DFT results

## CaSe in Fm-3m
LDA results
remark: without LO-TO splitting
highest phonon wavenumber at q = 0 (without LO–TO splitting): 192 1/cm
expt.: highest zone-centre phonon = 168 cm⁻¹ (single crystal, infrared reflection)